- B27 iron monoboride(001) surface, d_slab = 4.0 Å: GGA-PBEsol magnetic moment 0.99 μB/atom
- eulytite (bismuth orthosilicate): HSE06 formation energy -2.04 eV/atom
- Zn2VO4 [C2/m], (100) surface, 5.1 Å film: r²SCAN magnetic moment 0.14 μB/atom
- Ca₃STe₂(101̄0) surface [No. 194], d_slab = 7.3 Å: PBEsol+D3(BJ) (remark: doubtful: the cells may differ in a second way, such as a distortion that only some of them made, so their differences needn't come from the stated change) ionization potential 3.67 eV
- RbKCl2 [Fm-3m]: PET-OMAD-S+D3(BJ) (machine-learned potential) bulk modulus 25 GPa [expt.: K0.5Rb0.5Cl (alloy, rock salt, Fm-3m): bulk modulus = 16.9 GPa (300 K, adiabatic, from single-crystal constants, resonance)]
- palmierite-type barium orthovanadate: DD-r2SCANH computed widest gap near the Fermi level 6.671 eV, computed gap between filled and empty levels 6.671 eV [expt.: optical gap = 3.57 eV (powder, diffuse reflectance edge)]
- HfTiIr4Zn2 [I-4m2]: r²SCAN formation energy -0.73 eV/atom
- Ta₂NbVN₄ [No. 187]: SevenNet-0 (machine-learned potential) lowest optical phonon at the zone centre (negative if imaginary) 58.23 cm⁻¹
- PdNi₄Cu₄(110) surface [No. 139], d_slab = 10.7 Å: HSE06 density of states within about 0.2 eV of the Fermi level 0.228 states/eV per atom, spin polarisation near the Fermi level -7.25 %, largest spin moment on one atom 1.033 μB
- HfZrBiSb [No. 164], tin atom occupying an antimony lattice site (next to 6 Zr), 1 of 8 replaced: r2SCAN+SOC (remark: doubtful: it includes the strain energy of another functional's geometry) substitution energy 0.58 eV
- Ca₂SCl₂ [No. 166]: DD-RSH-CAM computed widest gap near the Fermi level 6.177 eV, computed gap between filled and empty levels 6.177 eV
- ZnAl₃(110) surface [No. 123], d_slab = 8.0 Å: rMS-RPBEl work function 4.38 eV
- kesterite copper zinc germanium sulfide [No. 82], ruthenium atom occupying a zinc lattice site, 1 of 4 replaced: HISS (remark: doubtful: the run may have ended in a false, metastable or unconverged electronic or spin state) computed widest gap near the Fermi level 0.995 eV, computed gap between filled and empty levels 0.000 eV [expt.: undoped Cu2ZnGeS4 (I-4): band gap = 2.25 eV (single crystal, spectroscopic ellipsometry at room temperature)]
- Hf2ZrN4 [Cmcm], neutral Hf-on-Zr antisite, 42-atom cell, from the pure elements: r2SCAN+D3(BJ) formation energy 0.03 eV
- Sc5SbSe5 [C2/m], (100) surface, 11.5 Å film: GGA-PBEsol surface energy 1.37 J/m2
- La₂Rh₂Pd(101) surface [No. 127], d_slab = 3.4 Å: r²SCAN density of states within about 0.2 eV of the Fermi level 0.482 states/eV per atom